DFT results

| Compound | Space group | System | Method | Remark | Result | expt. |
|---|---|---|---|---|---|---|
| SnGeTe3 | P-31m | atomically thin sheet, N = 2 layers | r2SCAN+rVV10 | - | work function Φ 4.94 eV | - |
| ordered HfS1.25Se0.75 | P3m1 | Sc-on-Hf substitution (Sc_Hf) (site 2 of 4), substituted fraction x = 1/12 | rVV10 | doubtful | total spin moment per cell 0.113 μB; highest spin magnetic moment among all atomic sites 0.019 μB | - |
| Fe2HfF8 | I-42m | (110)-oriented surface, t_film = 7.0 Å | r2SCAN+rVV10 | - | highest spin magnetic moment among all atomic sites 3.540 μB | - |
| Cr2GaC MAX phase | - | Zr-on-Ga substitution (Zr_Ga), 25% Zr doping | PBEsol+DMFT | - | largest persistent d-electron local moment in the paramagnet 0.395 μB; largest equal-time local magnetic moment of any d shell 1.959 μB | - |
| W5Mo | P4/mmm | (110)-oriented surface, t_film = 6.7 Å | DFT-r2SCAN | - | surface energy σ 3.54 J/m2 | - |
| YPdAs | P31m | Al substituting for As (next to 3 Pd and 6 Y), 1 in 9 | PET-MAD-S 1.6 (machine-learned potential) | - | substitutional energy 1.80 eV | - |
| ordered Ga0.8Al0.2As | I-4m2 | Ge-on-As substitution (Ge_As) (site 1 of 3), substituted fraction x = 1/15 | DFT-HSE06 | - | calculated widest band gap in the vicinity of the Fermi level 1.392 eV; calculated gap between the highest occupied and lowest unoccupied levels 0.000 eV | Ga0.8Al0.2As (alloy, F-43m): band gap = 1.76 eV (film, low temperature, -400 mV bias, photocurrent onset) |
| Cs2CdGeTe4 | I-42m | (100) surface, 18.0 Å film | DFT (LDA) | doubtful: it includes the strain energy of another functional's geometry | surface energy σ 0.23 J/m2 | - |
| ScCoC2 | P4/nmm | (100)-oriented surface, t_film = 11.6 Å | DFT (LDA) | - | work function Φ 3.85 eV | - |
| HfZr2Au2NiAl3 | Amm2 | - | r2SCAN+rVV10 | - | D(E) averaged from about 0.4 eV below to about 0.4 eV above EF 0.406 states/eV per atom | - |
| FePt2Ni6 | C2/m | - | DFT (LDA) | - | total magnetic moment per atom 0.74 μB per atom | - |
| ScCo4Sb2 | P42/mnm | Nb-on-Sc substitution (Nb_Sc), substituted fraction x = 1/4 | DFT-PBEsol | - | D(E) averaged from about 0.4 eV below to about 0.4 eV above EF 1.245 states/eV per atom; spin polarization near EF -21.42 %; total spin moment per cell 10.4 μB; highest spin magnetic moment among all atomic sites 0.698 μB | - |
| cinnabar-type HgO | - | H-on-O substitution (H_O), 8.33% H doping | HSE06+D3(BJ) | - | calculated widest band gap in the vicinity of the Fermi level 2.284 eV; calculated gap between the highest occupied and lowest unoccupied levels 0.000 eV | undoped HgO (Pnma): band gap = 1.9 eV (powder) |
| Nb2BGe | P63/mmc | neutral Ge-on-B antisite, 32-atom cell | WC | doubtful | D(E) averaged from about 0.4 eV below to about 0.4 eV above EF 0.463 states/eV per atom | - |
| MoCo2Al | P4/mmm | neutral Mo-site vacancy (V_Mo), supercell size: 32 atoms | DFT-HSE06 | - | D(E) averaged from about 0.4 eV below to about 0.4 eV above EF 0.387 states/eV per atom | - |
| Ta3Mo8 | C2/m | Hf substituting for Ta (site 2 of 2), 1 in 9 | DFT-r2SCAN | - | substitutional energy 0.28 eV | - |